Computed values

4H-SnS2 by PBE+D3(BJ) -> V/N 22.5 A^3/atom
Mo4Co2C (Fd-3m) by DFT-PBE -> V/N 12.8 A^3/atom
CsCl-type CdSm (Pm-3m, cubic) by DFT-PBEsol -> V/N 27.7 A^3/atom; vs experiment: volume = 27.44 Å³/atom (diffraction)
CoFeB (Ima2), +0.8% biaxial strain in the (001) plane by DFT-PBEsol -> V/N 8.6 A^3/atom
Ti2CaBaO6 (Imm2, orthorhombic), -1% uniaxial strain along [100] by DFT-PBE -> V/N 12.6 A^3/atom
AgRh3B4 (Pmm2, orthorhombic), +1.5% uniaxial strain along [001] by PET-OMAD-S (machine-learned potential) (remark: doubtful: it relaxed to a cell whose proportions differ from the given one's by over 8%) -> V/N 10.4 A^3/atom
Bi2Te3 (R-3m) by PBE+D3 -> V/N 34.9 A^3/atom; vs experiment: volume = 33.95 Å³/atom (diffraction)
Sr2ZrSnO6 (I4/m), -1.6% uniaxial strain along [001] by rigid-ion Morse (force field) -> V/N 13.6 A^3/atom